DFT results

Crystal	Symmetry	System	observed	Theory	Calculated band-gap energy [eV]
tantalum(IV) oxide	I41/a	(110) slab, 3.4 Å film	TaO2 (P42/mnm): band gap 0.3 eV (film, spectroscopic ellipsometry)	r2SCAN	0.00
SrMgCu2Ga2	P-3m1	(11-20) surface, 6.4 Å film	-	HSE06	0.00